Formula; Symmetry; Case; expt.; Functional; Remark; Result
NaAgPbSe2; P2/c, monoclinic; -; -; DFT-LDA; doubtful: it includes the strain energy of another functional's geometry; formation energy per atom -0.5 eV atom⁻¹
Cd4SSe2Te; P4/mmm, tetragonal; -; -; r2SCAN meta-GGA; without LO-TO splitting; highest phonon wavenumber at q = 0 (without LO–TO splitting) 262 cm⁻¹
CH3N3O2Se; P-1, triclinic; +1.6% biaxial strain in (010), no Poisson relaxation; -; HISS; -; computed bandgap energy 5.8 eV
TaAg5Zn4; P4/mmm, tetragonal; -; -; BEEF-vdW; -; density of states N(E) averaged over approximately E_F ± 0.2 eV 0.382 states/eV per atom
Ru2CoAgAl6; Amm2, orthorhombic; 10 GPa; -; PET-OMAD-S (machine-learned potential); -; atomic volume 13 Å3/atom
Y2CuInO5; P3m1, trigonal; -; -; rev-vdW-DF2; -; atomic volume 14 Å3/atom
Hf2Sn2S5Se3; P3m1; -; -; rev-vdW-DF2; -; m_h* (harmonic average over directions) 0.317 m_0
RuPt3Al4; P4/mmm, tetragonal; -; -; BLYP; doubtful: it includes the strain energy of another functional's geometry; formation energy per atom -0.9 eV atom⁻¹
MnPdN2; I-42d, tetragonal; at the lattice parameters of MnNiN2; -; AM05; -; density of states N(E) averaged over approximately E_F ± 0.2 eV 0.582 states/eV per atom
PbV2O6 (lead(II) metavanadate); Pmma, orthorhombic; -; PbV2O6 (Pnma): band gap = 2.6 eV; HSE06 hybrid DFT; -; computed bandgap energy 1.0 eV
Cs2AuAs; Cmcm, orthorhombic; -; -; r2SCAN meta-GGA; -; computed E_g^dir 1.241 eV
C16H4F6P2Se2; P-1; at 3 GPa; -; r2SCAN+D3(BJ); doubtful: the cell isn't fully relaxed; computed E_g^dir 1.442 eV
Sc4C2SbAs; P-6m2; -; -; PET-MAD-S 1.6 (machine-learned potential); -; atomic volume 17 Å3/atom
chalcopyrite copper gallium ditelluride; I-42d, tetragonal; ε_[100] = +3%, uniaxial; "CuGaTe2 (I-42d): hole mass = 0.65 m_e (powder, doped, 300 K, density-of-states mass from measured Seebeck and Hall data); unstrained CuGaTe2 (chalcopyrite, I-42d): band gap = 1.23 eV"; HSE06 hybrid DFT; -; "computed E_g^dir 1.255 eV; m_h* (harmonic average over directions) 0.210 m_0; E(ε) − E(0) 3.747 meV/atom; uniaxial stress σ (positive in tension) 1.480 GPa"
La2MnCo3P4; P-4m2, tetragonal; -; -; SCAN+rVV10; -; density of states N(E) averaged over approximately E_F ± 0.2 eV 0.472 states/eV per atom
GeSi7; Cm; -; -; GFN1-xTB (tight binding); doubtful; conduction-band effective mass 0.33 m_0